First-principles data

Pt₅ScAs (space group P4/mmm) was studied in DFT-HSE06, where its lowest optical phonon at the zone centre (negative if imaginary) equals 82.45 cm⁻¹.

MnAl (space group Pm-3m) (+2.4% biaxial strain in the (001) plane, other dimensions held) was studied in DFT-r2SCAN, where its density of states within about 0.2 eV of the Fermi level equals 0.501 states/eV per atom, its mean Fermi velocity equals 5.571 10⁵ m/s, its spin polarisation near the Fermi level equals -44.25 % and its largest spin moment on one atom equals 3.469 μB. When unstrained MnAl (τ, P4/mmm) is measured, the ordered moment is 1.94 μB (for Mn).

Within DFT-r2SCAN, MoW₃Ge₂Si₆ (space group Pm) ([010] axis strained by +3%, remaining dimensions unchanged) is found to have a mean distance to the nearest neighbour of 2.588 Å, a shortest distance from Mo to its first shell of neighbours of 2.596 Å and a longest distance from Mo to its first shell of neighbours of 2.685 Å.

CuAg₃S₂ (space group I4₁/a) ((001)-plane biaxial strain: +1.6%, cell clamped out of plane) was studied in DFT-PBEsol (remark: doubtful: the result may have an error that comes from the set-up or the analysis), where its mean electron mass equals 0.55 electron masses.

AlPtCoTi (space group F4̄3m) was studied in DFT-PBEsol, where its largest spin moment on one atom equals 1.238 μB, its magnetocrystalline anisotropy (positive for an easy axis) equals 0.000 meV/atom, its magnetocrystalline anisotropy per volume (positive for an easy axis) equals 0.000 MJ/m³ and its orbital moment of the most magnetic element equals 0.029 μB.

Within r2SCAN+D3(BJ), C₅H₅BO₄ (space group P2₁/c) (under biaxial strain of -2.4% in the (001) plane) is found to have a volume of 9 Å³ per atom. As measured, unstrained C5H5BO4 (P21/c) has a volume of 10.04 Å³/atom (100 K, diffraction).

CuRhLa₂B₂N₂ (space group P4̄m2) was studied in PBEsol+DMFT, where its largest lasting moment of a d shell in the paramagnet equals 0.040 μB, its largest instantaneous moment of a d shell equals 1.216 μB and its mass enhancement of the quasiparticles equals 1.021.

A freestanding sheet of ScGeBiTe₄ (ε_biax = +1.5% in plane) was studied in mTASK (remark: doubtful), where its ionization potential equals 6.1 eV.